Calculated properties

According to PET-OMAD-S (machine-learned potential), A15 Nb3Te has an energy of formation of -0.23 eV/atom. According to B3PW91, BaSeBr in Immm (uniaxially strained by -4.5% along [010]) has a calculated smallest direct gap of 3.120 eV. According to r²SCAN, Ca2Ir3Si in R-3m has a phonon-limited resistivity at 300 K of 71.8 μΩ cm. According to optB88-vdW, TiNbGe in I4/mmm has a calculated band gap of 0.00 eV. At the SevenNet-l3i5 (machine-learned potential) level, MgHfIrRh in F-43m shows a longitudinal speed of sound in a polycrystal of 4.245 km/s, a transverse speed of sound in a polycrystal of 1.839 km/s and an elastic Debye temperature of 244.1 K. According to HSE, ScRuGa in Cmcm has a bulk modulus of 96 GPa. According to HSE, ZrCoGe in P4/nmm (remark: without LO-TO splitting) has a top optical phonon of 298 cm-1. At the DD-RSH-CAM level, Ba2MgB2O6 in R-3m shows a calculated band gap of 8.59 eV. According to GGA-PBEsol, scheelite-type YVO4 in I41/a (+1% uniaxial strain along [001]) has a volume of 11.7 Å³/atom. In the lab, unstrained YVO4 (I41/amd) shows a volume of 13.28 Å³/atom (diffraction). At the r²SCAN level, La3LuS4 in Cmmm shows an energy of formation of -2.35 eV/atom. According to AM05, Nb4Au3 in P6/mmm (remark: doubtful) has a density of states within about 0.2 eV of the Fermi level of 0.984 states/eV per atom. According to PET-OMat-S (machine-learned potential), Ag2MnPbS4 in I-42m has an energy of formation of -0.29 eV/atom.